We ran HSE06+D3 on Te₂Se (R3m) ((0001)-plane biaxial strain: -1.2%) and found that its theoretical band gap is 0.9 eV.

When TiSrN₂O₈ (C2/c) is calculated with HSE06, the theoretical band gap is 3.8 eV.

When ZnSnSSe (P3m1) ((0001) biaxial strain, ε∥ = +3%, ε⊥ = 0) is calculated with DD-RSH-CAM, the theoretical band gap is 1.5 eV.

When BiLa₂As (P4/mmm) is calculated with HSEsol, the theoretical band gap is 0.0 eV.

We ran HSE06 on Co₃WTa (Cc) and found that its theoretical band gap is 0.0 eV.

When ordered Sr₀.₅Ca₀.₅Se₂ (P4/nbm) is calculated with evGW0@PBEsol, the theoretical band gap is 1.8 eV.

We ran SOGGA on SnInNiPd (P4mm) (-3.6% uniaxial strain parallel to [001]) and found that its theoretical band gap is 0.0 eV.

We ran PBEsol+SOC on AgAsSeS (R3m) and found that its theoretical band gap is 0.0 eV.

We ran WC on L12 Pd₃Fe (Pm-3m) (nonmagnetic calculation) and found that its theoretical band gap is 0.0 eV. In the lab, Pd3Fe (Pm-3m) shows a band gap of 0 eV (a metal, no gap).

When AlNiCl₆ (C2/m) ((100) biaxial strain, ε∥ = +4.5%, ε⊥ = 0) is calculated with HSE06, the theoretical band gap is 0.8 eV.

We ran r²SCAN0 on In2Si2O7 (C2/m) (at 3 GPa) and found that its theoretical band gap is 6.1 eV.

We ran BEEF-vdW on V2S5 (P21/m) and found that its theoretical band gap is 0.0 eV.

We ran HSE06 on SnPb₄S₅ (R-3m) (shear strain of +2.25% between the [11-20] and [1-100] directions) and found that its theoretical band gap is 0.5 eV. As measured, unstrained Pb0.8Sn0.2S (alloy, Pnma) has a band gap of 1.22 eV (295 K, diffuse reflectance).

We ran r²SCAN+D3(BJ)-ATM+SOC on BiIn₄S₃ (I4/mmm) and found that its theoretical band gap is 0.0 eV.

We ran GGA-PBEsol on CoTi₂N₂ (I4/mmm) and found that its theoretical band gap is 0.0 eV.

We ran GGA-PBEsol on KBrCl₆ (C2/m) (remark: doubtful: it relaxed to a cell whose proportions differ from the given one's by over 8%) and found that its theoretical band gap is 1.8 eV.

When Au₂RbPSe₄ (I222) ((001)-plane biaxial strain: +2.25%) is calculated with HSE06, the theoretical band gap is 2.2 eV.

We ran r²SCAN on VTiN₂ (R-3m) (uniaxial [11-20] strain of +2.4%, laterally clamped) and found that its theoretical band gap is 0.0 eV.

We ran BEEF-vdW on Ga4Bi3N (Pm-3m) and found that its theoretical band gap is 0.0 eV.

We ran BLYP on Cr4Zn2CS (P-3m1) (remark: not the ground state) and found that its theoretical band gap is 0.0 eV.

When PbBeNa₂P₂ (P3m1) ((0001)-plane biaxial strain: -3%) is calculated with HSE06, the theoretical band gap is 0.5 eV.

When Zn₅Hg₂Se₂Te₅ (R3m) is calculated with TASK, the theoretical band gap is 0.5 eV.

We ran HSE06 on HfTlAg₃S₄ (P-43m) and found that its theoretical band gap is 2.9 eV.

We ran GW (G0W0 from HSE06) on LaHBrI (P-3m1) and found that its theoretical band gap is 5.4 eV.

We ran PBE0 on VAg₃Se₄ (P-42m) and found that its theoretical band gap is 1.6 eV.

When ordered Sn₀.₈Ge₀.₂Te (I4/mmm) is calculated with HSE06, the theoretical band gap is 0.3 eV.

When VTaSSe₃ (P3m1) is calculated with BEEF-vdW, the theoretical band gap is 0.0 eV.

We ran HSE06 on Ge5SSe2Te2 (R-3m) (at 1 GPa) and found that its theoretical band gap is 0.2 eV.

We ran LDA (VWN) on Cu₄Al₃ (I4/mmm) (+1% uniaxial strain parallel to [001]) and found that its theoretical band gap is 0.0 eV. When unstrained Cu4Al3 (monoclinic) is measured, the band gap is 0 eV (metallic, no gap).

We ran r²SCAN on Bi₃Ga₄Sb (I4mm) (in the unit cell of In₄Bi₃Sb) (remark: doubtful: it relaxed to a cell whose proportions differ from the given one's by over 8%) and found that its theoretical band gap is 0.0 eV.

We ran r²SCAN on NiPtMoNb (Pmmm) and found that its theoretical band gap is 0.0 eV.

We ran PBEsol+DMFT on L12 Co₃Pt ((110) biaxial strain, ε∥ = -2.4%, ε⊥ = 0) and found that its theoretical band gap is 0.0 eV.